First-principles data

Task: estimate the r²SCAN result for rubidium lithium selenide (RbLiSe) [P4/nmm].
Answer: net moment 0.00 μB/atom

Q: What does HSE06 with spin-orbit coupling give for PbS₂ (lead(IV) sulfide) [I4/mcm]?
A: The computed band gap is 0.26 eV.

Q: What does r2SCAN+rVV10 give for potassium tin arsenide (KSnAs) [P6₃mc]?
A: The density is 4.16 g/cm³, the energy above competing phases is -36 meV/atom and the cohesive energy is 2.99 eV/atom.

Task: estimate the r2SCAN+U+rVV10 result for SmCrTeO6 [P-31c] (remark: 4f moments left out).
Answer: largest atomic moment 2.42 μB, magnetisation 0.00 T and lead of parallel spins over the best other order -5 meV per magnetic atom

Q: What does r²SCAN give for zinc manganese oxide (Zn₃Mn₉O₁₆) [P-4m2]?
A: The free energy of adsorbed OH is 0.82 eV, the overpotential of oxygen evolution is 0.40 V, the free energy of the step from OH to O is 1.63 eV and the distance from 1.6 eV of the free energy of the step from OH to O is 0.03 eV.

Task: estimate the r2SCAN+rVV10 result for scandium aluminum boride (ScAlB₄) [P6/mmm].
Answer: bulk modulus 201 GPa

Task: estimate the r²SCAN result for strontium copper ruthenium fluoride (Sr₇CuRu₈F₄₈) [P1].
Answer: density 4.67 g/cm³, energy above competing phases 15 meV/atom and cohesive energy 4.45 eV/atom

Q: What does GGA-PBEsol give for intermetallic ScNi [Pm-3m]?
A: The volume is 15.2 Å³/atom.
Measurements on ScNi (Pm-3m) find a volume of 15.94 Å³/atom (diffraction).

Q: What does the RPA on formation and cohesion (on r2SCAN's orbitals) give for titanium molybdenum carbide (Ti₄MoC₄) [I4/m]?
A: The cohesive energy by the RPA is 6.65 eV per atom.

Task: estimate the r²SCAN result for Cr7TcN16 [P-6m2] (remark: the magnetic order is undecided).
Answer: net moment 0.04 μB/atom

Q: What does HSE give for Ca8TiSn15O40 [Cm]?
A: The volume is 14.1 Å³/atom.

Q: What does r2SCAN, contact part give for ThFe₂SiC [Cmcm] (element: Fe)?
A: The contact hyperfine field at Fe is 3.4 T.

Q: What does r²SCAN give for the (0 0 1) facet of hafnium zirconium germanide (Hf₃Zr₂Ge₃) [Cmcm]?
A: The surface energy is 1.89 J/m2.

Q: What does r²SCAN give for MgIn₂GeN₄ [Pmn2₁]?
A: The density is 5.85 g/cm³, the energy above competing phases is 13 meV/atom and the cohesive energy is 4.10 eV/atom.

Q: What does r²SCAN give for a neutral oxygen vacancy (V_O) in scandium titanium oxide (ScTiO) [P4/nmm]?
A: The change of the net moment by a vacancy is 0.42 μB.

Task: estimate the r²SCAN result for zirconium niobium antimonide (ZrNbSb) [I4/mmm].
Answer: density 7.99 g/cm³, energy above competing phases -10 meV/atom, cohesive energy 5.52 eV/atom and states at Fermi level 0.58 per eV per atom